First-principles data

| Crystal | Symmetry | Method | Computed band gap [eV] | experiment |
|---|---|---|---|---|
| BiZn<sub>2</sub>O<sub>6</sub>H<sub>3</sub> | P2<sub>1</sub>/m | DD-RSH-CAM with spin-orbit coupling | 4.27 | - |
| Mg<sub>15</sub>Bi<sub>2</sub>Te<sub>12</sub> | R-3 | HSE06 hybrid DFT | 2.42 | - |
| GdBi<sub>15</sub>O<sub>40</sub>S<sub>8</sub> | P1 | r2SCAN meta-GGA | 3.04 | - |
| CaFe<sub>4</sub>As<sub>2</sub>O<sub>24</sub>S<sub>4</sub> | P1 | HSE06 hybrid DFT | 3.51 | - |
| LiAl5Te8 | C2 | r2SCAN+rVV10 | 1.55 | - |
| CuGdSrSe<sub>3</sub> | Pnma | r2SCAN+rVV10 | 1.31 | - |
| BiSbF<sub>8</sub> | P-1 | HSE06 hybrid DFT | 5.97 | - |
| Sc8Zr4Ti8N19 | R-3m | r2SCAN meta-GGA | 0.00 | - |
| ZnAg<sub>2</sub>O<sub>4</sub> | Fddd | HSE06 hybrid DFT | 1.68 | - |
| Ag<sub>2</sub>TeF<sub>6</sub> | P4<sub>2</sub>/mnm | HSE06 hybrid DFT | 3.98 | - |
| Y2CTe | R-3m | HSE06 hybrid DFT | 0.00 | - |
| Ga<sub>2</sub>Sr<sub>3</sub>Ge<sub>4</sub>O<sub>14</sub> | P321 | HSE06 hybrid DFT | 4.53 | - |
| Ac2Mo3O12 | C2/c | HSE06 hybrid DFT | 5.23 | - |
| HgCdBe3Se5 | C2221 | DD-r2SCANH with spin-orbit coupling | 2.77 | - |
| V<sub>2</sub>BeSi<sub>21</sub>O<sub>48</sub> | C2 | HSE06 hybrid DFT | 4.02 | - |
| chalcopyrite AlCuTe<sub>2</sub> | - | DFT (PBEsol) | 1.14 | band gap = 2.06 eV |